DFT results

Crystal & Space group & System & Theory & V/N [Å³ per atom] & lab value \\
\hline
Cu2GeS2Se & Imm2 & - & GGA-PBEsol & 19 & - \\
SnZrI4Cl2 & P-1 & - & HSE & 39 & - \\
Li$_{2}$AgBiBr$_{6}$ & R3 & - & GGA-PBEsol & 26 & - \\
hexagonal Na$_{3}$P & - & - & WC & 23 & volume 23.32 Å³/atom (165 K, diffraction) \\
In$_{3}$GaAl$_{3}$P$_{7}$ & R3m & - & PET-MAD-S 1.6 (machine-learned potential) & 23 & - \\
YWN$_{3}$ & R3c & at 10 GPa & r²SCAN & 12 & - \\
Li$_{3}$PSe$_{4}$ & Pmn2$_{1}$ & - & GGA-PBEsol & 23 & - \\
TaMo2WN4 & Amm2 & - & HSE & 10 & - \\